DFT results

Compound  Space group  System  experiment  Theory  Remark  Result
MgSiO3 ilmenite  -  -1.5% uniaxial strain parallel to [1-100]  unstrained MgSiO3 (enstatite, Pbca): band gap = 8.8 eV (300 K, normal-incidence specular reflectance)  BLYP  -  theoretical Eg^dir 6.664 eV
Ba2NF  R-3m  -  -  HSEsol+SOC  -  theoretical Eg^dir 1.819 eV
BiSb3Te6  Cm  -  BiSb3Te6 (alloy, R-3m): band gap = 0.17 eV (FTIR absorption edge)  rVV10  -  theoretical Eg^dir 0.189 eV
Cu2ThK2S4  C2/m  1.5 GPa  Cu2ThK2S4 (C2/m) at ambient pressure: optical gap = 2.17 eV (at an unstated temperature, by optical spectroscopy)  HISS  -  theoretical Eg^dir 2.310 eV
YTeI  Pmmn  -  -  HSE06+D3  -  theoretical Eg^dir 2.151 eV
TiHf2S6  P-3m1  -1% (0001) biaxial strain  -  LDA  -  theoretical Eg^dir 0.429 eV
TiZrHfS6  P3m1  -1.5% uniaxial strain parallel to [11-20]  -  HSE06+D3(BJ)  -  theoretical Eg^dir 1.056 eV; E(ε) − E(0) 2.192 meV/atom; stress along the uniaxial loading direction (positive for tension) -2.348 GPa
TaHf2YO8  I-4m2  in the YGe2TaO8 lattice  -  DD-RSH-CAM  -  theoretical Eg^dir 6.279 eV
ordered Mg0.2Cd0.8Te  I-4m2  -  -  r2SCAN+D4  -  theoretical Eg^dir 1.459 eV
Tl2MgSeSTe2  P1  -  -  HSE06  -  theoretical Eg^dir 1.046 eV
ordered ZnS0.4Se0.2Te0.4  Cm  -1% (001) biaxial strain  -  HSE06  -  theoretical Eg^dir 1.950 eV; E(ε) − E(0) 1.448 meV/atom; mean in-plane stress (negative in compression) -0.978 GPa
AlLaTe2  Pm  -1.2% uniaxial strain parallel to [001]  -  r2SCAN  -  theoretical Eg^dir 0.740 eV
ordered Sc0.5Al0.5N  P4/mmm  +3.6% (001) biaxial strain  -  PBEsol  -  theoretical Eg^dir 0.589 eV
ordered CdS0.5Se0.5  P-4m2  -  -  r2SCAN  -  theoretical Eg^dir 1.218 eV
AuKO2  Cmcm  -  -  HSE06  -  theoretical Eg^dir 3.848 eV
ordered ZnS0.8Te0.2  P3m1  under uniaxial strain of -3% in the [1-100] direction, other dimensions fixed  -  PBEsol  doubtful: the gap is so narrow that the bands may be crossed or inverted  theoretical Eg^dir 0.017 eV